Computed values

Calculations on a 2D sheet of alpha-tin(II) selenide (4L) with LAK yield an E$_{vac}$ − E$_{CBM}$ of 3.30 eV. In experiments on SnSe (orthorhombic (GeS-type, Pnma)), the electron affinity is 4.03 eV ((100) face, photoemission plus optical absorption). Calculations on a (0001)-oriented surface of A-lanthanum(III) oxide (6.0 Å slab) with HSE06@PBE yield an E$_{vac}$ − E$_{CBM}$ of 1.26 eV. When La2O3 (P-3m1) is measured, the electron affinity is 1.9 eV. Calculations on a (001)-oriented surface of karrooite (magnesium dititanate) (Cmcm) (5.0 Å slab) with PBEsol yield an E$_{vac}$ − E$_{CBM}$ of 3.26 eV. With HSE06@PBE, we obtain for the (11-20) surface of CsSbF6 (R-3) (11.3 Å film) an E$_{vac}$ − E$_{CBM}$ of 3.46 eV. Calculations on a (11-20)-oriented surface of Al$_2$NP (P3m1) (5.2 Å slab) with r2SCAN yield an E$_{vac}$ − E$_{CBM}$ of 3.75 eV. With LDA, we obtain for a 2D sheet of SnPtS$_4$ (C2/m) (1 monolayer) an E$_{vac}$ − E$_{CBM}$ of 5.16 eV. With HSE06, we obtain for a (11-20)-oriented surface of Al$_2$PAs (R3m) (13.9 Å slab) an E$_{vac}$ − E$_{CBM}$ of 4.33 eV. With r2SCAN, we obtain for a (110)-oriented surface of RhTaO$_4$ (I4$_1$md) (9.5 Å slab) an E$_{vac}$ − E$_{CBM}$ of 5.96 eV. With vdW-DF2, we obtain for a 2D sheet of SbGaSe$_2$Te (Cm) (1 monolayer) (remark: doubtful) an E$_{vac}$ − E$_{CBM}$ of 4.30 eV. Calculations on a (010)-oriented surface of CaMgF$_4$ (Cmmm) (7.1 Å slab) with PBEsol yield an E$_{vac}$ − E$_{CBM}$ of 2.58 eV. Calculations on a (11-20) film of ZnSiCS (about 8 Å thick (on the ordered crystal's own axes)) with vdW-DF yield an E$_{vac}$ − E$_{CBM}$ of 3.83 eV. Calculations on a sheet of Janus PtSSe (P3m1) (1 layer) with r2SCAN (remark: doubtful) yield an E$_{vac}$ − E$_{CBM}$ of 4.90 eV. With PBEsol, we obtain for a (11-20)-oriented surface of MgZnSSe (P3m1) (6.0 Å slab) an E$_{vac}$ − E$_{CBM}$ of 3.39 eV. Calculations on a sheet of SrBiTe2F with LDA (remark: doubtful: the k-mesh, or the interpolation on it, may be too coarse) yield an E$_{vac}$ − E$_{CBM}$ of 4.62 eV. With HSE06@PBE, we obtain for a (11-20)-oriented surface of AlGaO$_3$ (R3c) (4.9 Å slab) an E$_{vac}$ − E$_{CBM}$ of 4.26 eV. Calculations on a (001)-oriented surface of α-cristobalite germanium oxide (10.8 Å slab) with LDA yield an E$_{vac}$ − E$_{CBM}$ of 6.14 eV. With rSCAN, we obtain for a (0001)-oriented surface of GaInO$_3$ (R-3) (18.8 Å slab) an E$_{vac}$ − E$_{CBM}$ of 4.24 eV. With LDA, we obtain for a (010)-oriented surface of diaspore (HAlO$_2$) (7.1 Å slab) an E$_{vac}$ − E$_{CBM}$ of 2.91 eV. Calculations on the (110) surface of Ba2CaMoO6 (Fm-3m) (8.8 Å film) with PBEsol yield an E$_{vac}$ − E$_{CBM}$ of 3.28 eV. Calculations on a film, in (010) orientation, of Hg$_2$ZnTe$_3$ (approx. thickness: 13 Å, orientation: {110} (parent cubic basis), substitution: Se for outermost Te) with PBEsol yield an E$_{vac}$ − E$_{CBM}$ of 4.51 eV. With revPBE+D3, we obtain for a (110)-oriented surface of cubic aluminium antimonide (6.6 Å slab) an E$_{vac}$ − E$_{CBM}$ of 4.73 eV. As measured, the (110) surface of AlSb (F-43m) has an electron affinity of 3.65 eV (single crystal, (110) face, photoelectric threshold minus gap). With LDA, we obtain for a (001)-oriented surface of Sc$_2$InN$_3$ (Immm) (14.4 Å slab) an E$_{vac}$ − E$_{CBM}$ of 3.79 eV. Calculations on a film, in (110) orientation, of Na$_2$Se (disodium selenide) (thickness ≈ 10 Å) with PBEsol yield an E$_{vac}$ − E$_{CBM}$ of 2.62 eV. With PBEsol, we obtain for a (0001)-oriented surface of beta-trisilicon tetranitride (P6$_3$/m) (5.9 Å slab) an E$_{vac}$ − E$_{CBM}$ of 3.98 eV. Experiment gives Si3N4 (amorphous) an electron affinity of 2.1 eV.